At the r2SCAN+D3 level, orpiment (As2S3) (P21/c) shows a computed band gap of 2.1 eV. As measured, it has a band gap of 2.5 eV (monoclinic).
At the G0W0@r2SCAN level, Ba2B6O9(OH)4 (No. 4) (on the r2SCAN structure) shows a computed least direct gap of 8.66 eV.
According to PBE+D3, CaZnOS (P63mc) has a lattice constant a of 3.735 Å and a lattice constant c of 11.313 Å. Experimentally, it has a = 3.757, c = 11.404 Å.
According to rVV10, rock-salt BaO (Fm-3m) has a volume of 22 Å³ per atom.